First-principles data

Task: estimate the DFT (PBEsol) result for zinc-blende ZnS in F-43m (at 2.5 GPa).
Answer: mean atomic volume 18.7 A^3/atom
As measured, ZnS (F-43m) at ambient pressure has a volume of 20.51 Å³/atom (diffraction).

Task: estimate the PET-OMAD-S+D3(BJ) (machine-learned potential) result for ordered Ga0.5Al0.5N in R3m, rhombohedral (-0.5% strain applied along the [1-100] axis).
Answer: mean atomic volume 10.7 A^3/atom

Q: What does DFT (PBEsol) give for Hf2ZrC3 in Immm, orthorhombic?
A: The mean atomic volume is 12.4 A^3/atom.

Q: What does PET-OMat-S+D3(BJ) (machine-learned potential) give for zinc-blende CdS in F-43m, cubic?
A: The mean atomic volume is 25.2 A^3/atom.
In the lab, it shows a volume of 24.81 Å³/atom (diffraction).

Task: estimate the AM05 result for D022 Al3V in I4/mmm, tetragonal.
Answer: mean atomic volume 14.4 A^3/atom

Q: What does r2SCAN meta-GGA give for AuCu3-type Ga3Sc?
A: The mean atomic volume is 16.9 A^3/atom.
Measurements on it find a volume of 17.17 Å³/atom (diffraction).

Task: estimate the PET-MAD-S 1.6 (machine-learned potential) result for Al2WTi3C2 in P3m1, trigonal.
Answer: mean atomic volume 13.6 A^3/atom

Task: estimate the DFT-LDA result for In2RhLi in Fm-3m, cubic.
Answer: mean atomic volume 15.9 A^3/atom

Task: estimate the r2SCAN meta-GGA result for LiF (+3% strain applied along the [001] axis).
Answer: mean atomic volume 8.0 A^3/atom
When unstrained LiF (Fm-3m) is measured, the volume is 8.17 Å³/atom (diffraction).

Task: estimate the DFT (PBEsol) result for AlBN2 in R3m, rhombohedral (-1% strain applied along the [0001] axis).
Answer: mean atomic volume 8.1 A^3/atom

Task: estimate the DFT (PBEsol) result for L12 LuPt3 in Pm-3m.
Answer: mean atomic volume 16.3 A^3/atom
Experiment gives it a volume of 16.33 Å³/atom (diffraction).

Q: What does rigid-ion Morse (force field) give for ordered Mg0.5Zn0.5O in P-4m2, tetragonal (biaxial ε∥ = +1.6%, (100) plane)?
A: The mean atomic volume is 12.1 A^3/atom.

Task: estimate the DFT-LDA result for stishovite (SiO2) in P42/mnm.
Answer: mean atomic volume 7.7 A^3/atom
Measurements on it find a volume of 7.75 Å³/atom (diffraction).

Task: estimate the LAK result for BaCuSF in P4/nmm.
Answer: mean atomic volume 19.7 A^3/atom

Q: What does r2SCAN+rVV10 give for inverse perovskite AuRb3O?
A: The mean atomic volume is 32.6 A^3/atom.
Experiment gives AuRb3O (Pm-3m) a volume of 33.29 Å³/atom (diffraction).

Q: What does PET-OMat-S (machine-learned potential) give for ordered Sc0.5In0.5N in I-42d, tetragonal?
A: The mean atomic volume is 15.4 A^3/atom.

Q: What does r2SCAN meta-GGA give for AlB2-type TaB2?
A: The mean atomic volume is 9.1 A^3/atom.
Experiment gives it a volume of 8.90 Å³/atom (diffraction).

Q: What does DFT (PBEsol) give for L10 AuPd?
A: The mean atomic volume is 15.7 A^3/atom.

Q: What does r2SCAN meta-GGA give for BP in P63/mmc, hexagonal?
A: The mean atomic volume is 10.3 A^3/atom.
When BP (F-43m) is measured, the volume is 11.77 Å³/atom (diffraction).

Q: What does DFT-LDA give for ordered PbTe0.75Se0.25 in Pm-3m, cubic?
A: The mean atomic volume is 31.5 A^3/atom.

Task: estimate the DFT (PBE) result for L10 CuNi.
Answer: mean atomic volume 11.3 A^3/atom

Task: estimate the r2SCAN meta-GGA result for Y2B in R-3m, rhombohedral.
Answer: mean atomic volume 26.6 A^3/atom

Task: estimate the DFT-LDA result for YGaN2 in P3m1 (-0.75% biaxial strain in the (11-20) plane).
Answer: mean atomic volume 14.2 A^3/atom

Task: estimate the DFT (PBEsol) result for AlAs (-0.8% strain applied along the [001] axis).
Answer: mean atomic volume 22.9 A^3/atom
In the lab, unstrained AlAs (F-43m) shows a volume of 22.67 Å³/atom (diffraction).